First-principles data

Compound & Symmetry & Case & Method & ΔE$_f$ [eV atom⁻¹] & observed \\
\hline
AcOF & R$\bar{3}$m, #166 & - & DFT (r2SCAN) & -4.1 & - \\
Be$_3$FeBa$_2$As$_4$ & P4/nmm, #129 & - & DFT (r2SCAN) & -0.8 & - \\
Li$_5$ON & Imm2, #44 & - & DFT (r2SCAN) & -1.0 & - \\
TlAs$_3$O$_8$ & P$\bar{3}$, #147 & - & r2SCANh & -1.2 & - \\
CaLiP$_7$ & P2$_1$2$_1$2$_1$, #19 & - & r2SCANh & -0.5 & - \\
Al$_2$ReNbLi$_2$ & P4/nmm, #129 & - & DFT (r2SCAN) & -0.2 & - \\
Pt$_6$Rh$_3$B & P31m, #157 & - & DFT (r2SCAN) & -0.1 & - \\
Co$_3$BaO$_6$ & Cmcm, #63 & - & DFT (r2SCAN) & -1.7 & - \\
Gd2Pt2BiSb & P-4m2 & - & DFT (r2SCAN) & -1.2 & - \\
BiTl$_2$CsBr$_6$ & P2$_1$, #4 & - & r2SCAN+rVV10 & -1.1 & - \\
AcYF$_6$ & P2$_1$/m, #11 & - & r2SCAN+rVV10 & -4.5 & - \\
Cr$_4$Sr$_3$O$_7$ & I4/mmm, #139 & - & r2SCAN+U & -2.2 & - \\
Al$_4$IrRh$_2$Re$_2$ & I4/mmm, #139 & NSP calculation & DFT (r2SCAN) & -0.8 & - \\
InFeMgS$_4$ & P3m1, #156 & - & DFT (r2SCAN) & -0.9 & - \\
RhOsS3 & R32 & - & DFT (r2SCAN) & -0.4 & - \\
Sr4Cu3MnO9 & Pm-3n & - & DFT (r2SCAN) & -2.1 & - \\
BiCuMo2O8 & I-4 & - & DFT (r2SCAN) & -1.7 & - \\
Ni$_2$Na$_3$SbO$_6$ & Fddd, #70 & - & DFT (r2SCAN) & -1.6 & - \\
PbF$_3$ & P1, #1 & - & DFT (r2SCAN) & -2.3 & - \\
B2 RuZr & - & - & DFT (r2SCAN) & -0.7 & formation enthalpy -137 kJ/mol (calorimetry) \\
FeRbO$_2$ & I$\bar{4}$2d, #122 & - & r2SCAN+U & -1.8 & - \\
K$_2$SrO$_4$ & P$\bar{4}$m2, #115 & - & DFT (r2SCAN) & -1.4 & - \\
V$_2$Ti$_2$MgN$_5$ & Pm, #6 & - & DFT (r2SCAN) & -1.5 & - \\
Na2SnSiO5 & P4/nmm & - & DFT (r2SCAN) & -2.3 & - \\